Computed values

According to SCAN, cubic Nb6PdAu (Pm-3, No. 200) (remark: doubtful: it includes the strain energy of another functional's geometry) has an E_f of -0.2 eV/atom.
According to r²SCAN, Ga2AlPSb2 (I-4m2) has a lowest zone-center optical phonon frequency (negative if imaginary) of -64.24 cm-1.
At the PBEsol level, Ba2Sr2P2O (I4/mmm) shows an elastic-constant Debye temperature TD of 284.1 K.
According to GW (G₀W₀@r²SCAN), kawazulite (Bi2Te2Se) has a calculated direct gap Eg,dir of 0.668 eV. As measured, Bi2Te2Se (R-3m) has a band gap of 0.28 eV (kawazulite, rhombohedral tetradymite-type, 295 K, infrared transmission).
According to r²SCAN+D4, monoclinic Rb2Cs2ThO4 (C2/m, No. 12) has a calculated band gap of 2.2 eV.
According to PET-MAD-S 1.6 (machine-learned potential), ZnHgIn2F10 (P-1) has an atomic volume of 14 Å³ per atom.
At the GW (G₀W₀@PBE) level, Sc3InN4 (I4/mmm) shows a calculated band gap of 1.7 eV.
According to HSE06, Cd4STe3 (R3m) has a calculated band gap of 1.1 eV.
According to MACE-MPA-0 (machine-learned potential), hexagonal Ta4InC2P (P-6m2, No. 187) (remark: without LO-TO splitting) has a maximum zone-center phonon frequency (no LO-TO splitting) of 529 cm-1.
At the PBEsol level, tetragonal diplatinum silicide shows a DOS within ~0.2 eV of EF of 0.249 states/eV per atom and a Fermi-surface average of vF of 10.48 10⁵ m/s.
According to HSE06, tetragonal CsCdSb (P4/nmm, No. 129) has an E_f of -0.5 eV/atom.
According to HSE06, full-Heusler Co2FeSi (+2.25% (001) biaxial strain, out-of-plane dimension fixed) has a magnetization M of 1.5 μ_B/atom. Experiment gives unstrained Co2FeSi (full Heusler, Fm-3m) a saturation moment per atom of 1.48 μB.
At the PBEsol level, tetragonal TaNb2W3 (P4/mmm, No. 123) shows an atomic volume of 16 Å³ per atom.
According to SevenNet-0 (machine-learned potential), Ag2ZnGeSe2Te2 (C2) (remark: without LO-TO splitting) has a maximum zone-center phonon frequency (no LO-TO splitting) of 217 cm-1.
At the r²SCAN level, orthorhombic Mg2Mn2SiGe (Imma, No. 74) (remark: not the ground state) shows an atomic volume of 17 Å³ per atom.
According to SG4, MoRu3Al2 (P4/mmm) has an atomic volume of 14 Å³ per atom.
At the r²SCAN level, tetragonal AuB (I4/mmm, No. 139) shows an intrinsic resistivity at 300 K of 15 μΩ cm.
At the PBEsol level, tetragonal Nb3W5 (I-4m2, No. 119) shows a C33 of 455.8 GPa, a C44 of 99.53 GPa, a Poisson's ratio (Hill) of 0.316, a polycrystalline longitudinal sound velocity of 5.243 km s⁻¹, an aggregate shear-wave velocity VS of 2.721 km s⁻¹ and an elastic-constant Debye temperature TD of 358.1 K.
At the PBEsol level, tetragonal Fe3Co4Ge (P4/mmm, No. 123) (at a pressure of 8 GPa) (remark: without LO-TO splitting) shows a maximum zone-center phonon frequency (no LO-TO splitting) of 326 cm-1.
According to optB86b-vdW, orthorhombic Ta2Al5Co (Cmmm, No. 65) (remark: not the ground state) has a magnetization M of 0.3 μ_B/atom.
According to SevenNet-l3i5 (machine-learned potential), antiperovskite La3AlC (remark: without LO-TO splitting) has a maximum zone-center phonon frequency (no LO-TO splitting) of 150 cm-1.
According to r²SCAN, tetragonal MgSc2Ga (P4/mmm, No. 123) (remark: doubtful) has an ab-plane electron-phonon resistivity at room temperature of 38.90 μΩ cm, a phonon contribution to the c-axis resistivity at room temperature of 29.58 μΩ cm, a λ of 0.301 and an electronic MFP λe (T = 300 K) of 4.608 nm.
According to AM05, tetragonal BaAlAu2Ga (I-4m2, No. 119) has an atomic volume of 22 Å³ per atom.
At the HSE06+BSE level, cubic Zn2HfO4 (Fd-3m, No. 227) shows a n(589 nm) with excitonic effects of 2.046.
At the r²SCAN level, tetragonal SrAgSi3 (I4mm, No. 107) (+2.4% (110) biaxial strain, out-of-plane dimension fixed) (remark: without LO-TO splitting) shows a maximum zone-center phonon frequency (no LO-TO splitting) of 334 cm-1.
At the HSE06 level, NaO (P-6m2) shows an atomic volume of 13 Å³ per atom. As measured, NaO (P-62m) has a volume of 12.48 Å³/atom (diffraction).
At the r²SCAN+D3(BJ) level, trigonal WMo3SSe7 (P3m1, No. 156) (at a pressure of 4.5 GPa) shows a lowest zone-center optical phonon frequency (negative if imaginary) of 25.65 cm-1.
According to PBEsol, La4BiAsSb2 (P2/m) (remark: without LO-TO splitting) has a maximum zone-center phonon frequency (no LO-TO splitting) of 152 cm-1.
At the r²SCAN level, LiAgInCl3 (Imm2) shows a highest Γ-point phonon frequency of the simulation cell of 342.0 cm-1.
At the HISS+SOC level, cubic TiIr7 (Fm-3m, No. 225) ((001) plane strained biaxially by -1%) shows an atomic volume of 14 Å³ per atom.
According to r²SCAN, NbMo2Si6 (C222) has an intrinsic resistivity at 300 K of 44 μΩ cm.
At the HSE06 level, tetragonal PtAg2Au (P4/mmm, No. 123) (remark: doubtful: the cell and its end members may not have kept one structure) shows an alloy formation enthalpy from the Pm-3m parent compounds PtAg3 and PtAu3 of -34.16 meV per atom.